First-principles data

Pb5C4Ge (R3m, #160) / LDA / formation energy 1.39 eV/atom
Sc5Pb3 (P63/mcm, #193) / PET-OMat-S (machine-learned potential) / V/N 24.6 Å3/atom; vs measured: volume = 23.90 Å³/atom (diffraction)
RuMoP (P-62m, #189) / PBEsol / V/N 13.4 Å3/atom
rock-salt YN (Fm-3m) / SevenNet-l3i5 (machine-learned potential) / formation energy -1.72 eV/atom; vs measured: formation enthalpy = -301 kJ/mol (298 K)
MoCo2B4 (Immm, #71), -1% axial strain in the [001] direction / PET-OMat-S (machine-learned potential) / V/N 8.2 Å3/atom; vs measured: unstrained MoCo2B4 (Immm): volume = 8.34 Å³/atom (diffraction)
ZrWS2 (Pmm2), -3% uniaxial strain along [010], other dimensions held / GFN1-xTB (tight binding) (remark: doubtful: it relaxed to a cell whose proportions differ from the given one's by over 8%) / electronic DOS in a window of about ±0.2 eV centered on the Fermi energy 0.829 states/eV per atom / average vF 2.179 10⁵ m/s / strain energy per atom 10.06 meV per atom / tension-positive uniaxial stress -5.895 GPa
ordered Mg0.5Cd0.25Zn0.25O (P3m1, #156), P3m1 ordered phase, 30% dissimilar pairs / PBEsol / theoretical VBM–CBM gap 0.69 eV
VAsO5 (P-1, #2), biaxially strained by +2% in the (001) plane / PBE+D3(BJ) / V/N 15.6 Å3/atom; vs measured: unstrained VAsO5 (P21/c): volume = 11.92 Å³/atom (298 K, diffraction)
InAlO3 (R3c, #161) / WC / theoretical VBM–CBM gap 2.22 eV
chalcopyrite AgGaSe2 / r2SCAN / mass per unit volume 5.604 g/cm3 / mean NN distance 2.480 Å / lattice constant a 6.009 Å / cell parameter along the c axis 11.01 Å / average distance from the Se site to its 4 nearest neighbors 2.536 Å; vs measured: density = 5.7 g/cm³ (chalcopyrite, 298 K), a = 5.985, c = 10.9 Å (chalcopyrite, 298 K)
Ge9C (Cm, #8), biaxially strained by -1.5% in the (010) plane / PBEsol / V/N 19.9 Å3/atom
La2YTaO7 (Cmmm, #65) / HSE06@PBE / theoretical minimum direct energy gap 5.065 eV
α-Na2MoO4, biaxially strained by -1.5% in the (111) plane / PBE (remark: without LO-TO splitting) / highest Γ-point phonon frequency 876 cm-1; vs measured: unstrained Na2MoO4 (cubic spinel, Fd-3m): highest zone-centre phonon = 888 cm⁻¹ (powder, 300 K, Raman spectroscopy)
lime (CaO), biaxially strained by +2% in the (001) plane / PBEsol+D4 / theoretical VBM–CBM gap 3.44 eV; vs measured: unstrained CaO (Fm-3m): band gap = 7.0 eV
InGaPAs (R3m), +0.75% uniaxial strain along [0001] / PET-OMat-S (machine-learned potential) (remark: without LO-TO splitting) / highest Γ-point phonon frequency 301 cm-1
NbCrP (Pnma, #62) / PBE / V/N 13.6 Å3/atom
Zn4SO7 (F-43m, #216) / PBEsol / electronic DOS in a window of about ±0.4 eV centered on the Fermi energy 0.141 states/eV per atom
SnMgO2 (P21/m, #11) / PBEsol / V/N 15.9 Å3/atom
AgNiCu2 (R-3m, #166) / MACE-MPA-0 (machine-learned potential) / V/N 13.4 Å3/atom
HfMoN2 (P-6m2, #187), +1.5% (11-20) biaxial strain, out-of-plane dimension fixed / r²SCAN+rVV10 / electronic DOS in a window of about ±0.2 eV centered on the Fermi energy 0.568 states/eV per atom
Y2ZnO4 (R3m), -3% biaxial strain in the (11-20) plane / revPBE (remark: doubtful) / harmonic mean of the directional hole effective masses 2.147 m₀
ordered Ta3Ge0.5Si0.5 (Pm-3, #200), biaxially strained by -2% in the (001) plane / r2SCAN / mass per unit volume 14.97 g/cm3 / mean NN distance 2.590 Å / distance from germanium to the closest atom in its first coordination shell 2.820 Å / largest Ge–ligand distance in the first coordination shell 2.890 Å / strain along the (001) plane normal 1.644 %
Cs2K2Fe3O6 (C2/m) / PBE+U / max. atomic spin moment ms 3.690 μ_B
Er4PrCo6Sn11 (Cmmm, #65) / PBE / lattice constant a 14.38 Å / length of lattice vector b 15.09 Å / cell parameter along the c axis 4.240 Å
In3N2As (Imm2, #44), +2% (001) biaxial strain, out-of-plane dimension fixed / PBEsol / theoretical VBM–CBM gap 0.00 eV
LaBiAl2O6 (R3, #146) / PBE / harmonic mean of the directional hole effective masses 2.416 m₀
MoTiSe4, sheet, at the lattice parameters of HfTiSe4 / revPBE / magnetization M 0.16 μB/atom
W2MoReTe8 (Pm, #6), under 6 GPa pressure / r2SCAN / theoretical VBM–CBM gap 0.00 eV
HgZnTe2 (P3m1) / PBE (remark: without LO-TO splitting) / highest Γ-point phonon frequency 162 cm-1
W2Mo2S7Se (Pm), -2.4% biaxial strain in the (001) plane / r²SCAN+D3(BJ) / lattice constant a 5.384 Å / length of lattice vector b 3.109 Å / cell parameter along the c axis 12.59 Å / mass per unit volume 6.804 g/cm3 / mean NN distance 2.395 Å / distance from sulfur to the closest atom in its first coordination shell 2.381 Å
CuZnSe2 (R3m), +1% biaxial strain in the (0001) plane / r2SCAN / V/N 21.7 Å3/atom
ordered Ge0.5Si0.5O2 (P321, #150), biaxially strained by -0.8% in the (0001) plane / CHGNet 0.3.0 (machine-learned potential) / V/N 16.8 Å3/atom